DFT results

(10-1)-oriented Ca$_{2}$N$_{4}$TiV surface (P2$_{1}$/m, no. 11) by DFT-r2SCAN => E$_{vac}$ − E$_{F}$ 2.33 eV
ScGaSiO5 (P-1) by DFT-r2SCAN => density ρ 4.28 g cm⁻³, signed distance to the hull of all other phases (positive above) 63 meV per atom, atomisation energy per atom 6.17 eV atom⁻¹
CrHfTe$_{4}$ (P2/m, no. 10) by r²SCAN+DMFT at 600 K with a fixed double counting, paramagnetic => paramagnetic DMFT band gap 0.0 eV, maximum instantaneous local moment along a single axis (DMFT) 3.42 μ_B, largest long-lived local moment of the paramagnet along a single axis from dynamical mean-field theory 3.17 μ_B
AuRe$_{3}$Ta$_{7}$ (I4mm, no. 107) by DFT-r2SCAN => net magnetic moment μ 0.00 μB/atom
(11-2)-oriented K$_{3}$Mn$_{2}$P$_{3}$STi surface (Cm, no. 8) by r²SCAN+rVV10 (remark: perhaps lowered by a distortion) => surface formation energy 0.57 J m⁻²
Se$_{5}$V$_{3}$ (P6$_{3}$/mmc, no. 194) by r²SCAN+rVV10 => enthalpy of formation -0.83 eV atom⁻¹
Ag$_{2}$BiGeO$_{5}$ (Pbca, no. 61) by r²SCAN+rVV10 => density ρ 7.21 g cm⁻³, signed distance to the hull of all other phases (positive above) 82 meV per atom, atomisation energy per atom 4.04 eV atom⁻¹
NiAs-type NiS by DFT-r2SCAN => volume 14.0 Å³/atom [experiment: volume = 13.60 Å³/atom (diffraction)]